First-principles data

compound	space group	system	theory	theoretical band gap [eV]	measured
Ga3B3N5As	P3m1	(0001)-plane biaxial strain: -2.4%, cell clamped out of plane	DFT-PBEsol	0.0	-
InAlPSb	P3m1	on the lattice of GaAlPSb	hybrid DFT (HSE06)	1.2	-
SrGaGeH	P3m1	-	HSE06@PBE	1.0	-
SiGe	Cm	-	HSE06@PBE	1.0	Si0.5Ge0.5 (alloy, amorphous): optical gap = 1.45 eV (film, hydrogenated a-Si,Ge:H, about 50 at.% Ge, glow discharge, Tauc plot)
GaAl3O6	Cm	+1.6% strain along the [001] axis, no transverse cell relaxation	HSE06@PBE	5.5	GaAl3O6 (alloy, R-3c): band gap = 7.88 eV (film, XPS energy-loss onset)
In2Ga2As3Sb	Pm	+2% isotropic strain within the (001) plane	DFT-PBEsol	0.0	-
TaNbV2O10	Amm2	+3% isotropic strain within the (001) plane	LDA+U	1.7	-
LaAl2P	P6222	-	DFT (LDA)	0.0	-